Calculations on Ir2 Ru1 W3 (P4/mmm, No. 123) with r2SCAN meta-GGA yield a volume of 15 Å³ per atom.
Calculations on Al1 Au3 Pd1 (C2/m, No. 12) with EAM (force field) yield a volume of 17 Å³ per atom.
Calculations on In2 Te5 (C2/m, No. 12) with PET-OMAD-S+D3(BJ) (machine-learned potential) yield a volume of 30 Å³ per atom. Measurements on In2 Te5 (C2/c) find a volume of 35.19 Å³/atom (diffraction).
Calculations on Ba1 Mg2 Si2 (I4/mmm, No. 139) with MACE-MPA-0 (machine-learned potential) yield a volume of 24 Å³ per atom. In experiments on it, the volume is 23.98 Å³/atom (diffraction).
With PET-OMat-S (machine-learned potential), we obtain for Ce3 P4 Rh4 Y1 (C2, No. 5) a volume of 19 Å³ per atom.
Calculations on ZnAs2 (P21/c) with DFT (PBEsol) yield a volume of 23 Å³ per atom. In the lab, ZnAs2 (P21/c) shows a volume of 23.29 Å³/atom (diffraction).
Calculations on Cu1 La1 Pd1 Y1 (F4̄3m, No. 216) with r2SCAN meta-GGA yield a volume of 23 Å³ per atom.
Calculations on Ga2BN2As (Imm2) with SevenNet-0 (machine-learned potential) yield a volume of 13 Å³ per atom.